Computed values

SrFe2As2 (I4/mmm), (101) surface, 11.3 Å film
functional: GGA-PBE
remark: doubtful
mean distance to the closest neighbouring atom: 2.485 angstrom
distance between the top and bottom atomic planes of the slab: 10.49 angstrom
minimum distance between any two atoms: 2.310 angstrom

(11-20)-oriented wurtzite BP surface, 4.8 Å thick film
functional: HSE06@PBE
E_vac − E_VBM: 6.2 eV

trigonal HfSeTe (P3m1, #156), nanosheet, layer count 3
functional: rev-vdW-DF2
remark: doubtful
electron work function: 5.1 eV

2H-WS2 (P63/mmc, #194), nanosheet, layer count 2
functional: r²SCAN
electron affinity (EA): 4.0 eV
experiment: WS2 (R3m): electron affinity = 3.62 eV (film, 1 layer, inverse photoemission with UPS)

rhombohedral In2AlScO6 (R3, #146)
functional: GGA-PBEsol
electron band mass: 0.30 m_e

(001)-oriented rock salt BaSe surface, 9.8 Å thick film
functional: SevenNet-l3i5 (machine-learned potential)
surface energy σ: 0.3 J m-2

(100)-oriented tetragonal SnSiO4 surface (I-4, #82), 13.1 Å thick film
functional: GGA-PBE
electron affinity (EA): 5.5 eV

monoclinic AlYLa2O6 (P21, #4)
functional: GGA-PBEsol
harmonic mean of the directional hole effective masses: 1.808 m_e
alloy formation enthalpy from the Cmc21 parent compounds La3AlO6 and Y3AlO6: 4.316 meV atom⁻¹

Cu2Sb-type MnAlGe (P4/nmm), (100) surface, 5.8 Å film
functional: GGA-PBE
remark: doubtful: it includes the strain energy of another functional's geometry
surface energy σ: 1.4 J m-2

(010)-oriented monoclinic Al2GaYN4 surface (C2/m, #12), 6.1 Å thick film
functional: HSE
electron affinity (EA): 2.3 eV

(001)-oriented monoclinic HfSe2 surface (P21/c, #14), 6.6 Å thick film
functional: RPBE
calculated band gap: 1.5 eV
experiment: bulk HfSe2 (P-3m1): band gap = 1.1 eV

La3Te2S (I4/mmm)
functional: PET-OMAD-S (machine-learned potential)
bulk elastic modulus: 61 GPa

monoclinic SnSi5C6 (Cm, #8)
functional: GGA-PBEsol
low-frequency dielectric constant: 11

trigonal Ga2InPAs2 (P3m1, #156)
functional: HSE
calculated min. direct gap: 0.922 eV

clinopyroxene MgGeO3 (C2/c), (001) surface, 7.6 Å film
functional: MACE-MPA-0 (machine-learned potential)
surface energy σ: 1.2 J m-2

(110)-oriented orthorhombic TiHfGe2Si2 surface (F222, #22), 4.3 Å thick film
functional: GGA-PBEsol
remark: doubtful
electron work function: 3.8 eV

Hf2Sn2S7Te (Cm), Sc substituting for Hf, 1 in 4
functional: r²SCAN
length of lattice vector a: 12.92 angstrom
b: 7.377 angstrom
c lattice constant: 7.397 angstrom
⟨d⟩ from the doped site to its 5 NNs: 2.586 angstrom
change in average atomic volume: -0.235 %

(100)-oriented tetragonal BiCuOTe surface (P4/nmm, #129), 8.0 Å thick film
functional: PBE+D3(BJ)
electron affinity (EA): 3.6 eV

trigonal Al2AsSb (P3m1, #156)
functional: GGA-PBEsol
E_f: -0.2 eV/atom

rock-salt TiC (Fm-3m), neutral C interstitial, 32-atom cell
functional: LDA
electronic DOS in a window of about ±0.4 eV centered on the Fermi energy: 0.190 states/eV per atom

TiSi2, (100) film, about 7 Å thick, with Zr for the outermost Ti
functional: GGA-PBE
electron work function: 3.6 eV

(001)-oriented tetragonal TiLiO2 surface (I41/amd, #141), 8.4 Å thick film
functional: LDA
electron work function: 2.8 eV

monoclinic Pt3NiGeSi3 (Pm, #6)
functional: r²SCAN
E_f: -0.6 eV/atom

orthorhombic TiHf3N4 (Pmmm, #47), Zr incorporated on the Hf sublattice (Zr_{Hf}) (site 1 of 2), 1 of 12 replaced
functional: MACE-MPA-0 (machine-learned potential)
substitution energy E_sub: 0.2 eV

rhombohedral Cu3InO2 (R-3m, #166), Mg incorporated on the Cu sublattice (Mg_{Cu}), 1 of 12 replaced
functional: GGA-PBE
substitution energy E_sub: -1.3 eV

hexagonal Pb2Au3CuZr3 (P-62m, #189)
functional: GGA-PBEsol
E_f: -0.2 eV/atom

tetragonal ZrHfSi2O8 (I-4, #82)
functional: MACE-MPA-0 (machine-learned potential)
atomic volume: 10 Å³/atom

Al4P3N (P-43m)
functional: GGA-PBE
remark: doubtful
electron band mass: 0.22 m_e

monoclinic In2BrI (C2/m, #12)
functional: GGA-PBEsol
polycrystalline shear wave velocity: 1.331 km/s
Debye temperature Θ_D from the average sound velocity: 138.5 K

alpha-SnSe, nanosheet, layer count 3
functional: rev-vdW-DF2
electron affinity (EA): 3.8 eV
experiment: SnSe (orthorhombic (GeS-type, Pnma)): electron affinity = 4.03 eV ((100) face, photoemission plus optical absorption)

monoclinic Sn2S3Se (Cm, #8), nanosheet, layer count 4
functional: r2SCAN+D3(BJ)
remark: doubtful
electron affinity (EA): 5.1 eV

tetragonal TiHfO4 (I41/a, #88)
functional: GGA-PBEsol
E_f: -3.4 eV/atom
experiment: TiHfO4 (orthorhombic alpha-PbO2 type, disordered, Pbcn): formation enthalpy = -2034 kJ/mol (powder, 298 K, oxide-melt solution calorimetry with tabulated oxide enthalpies)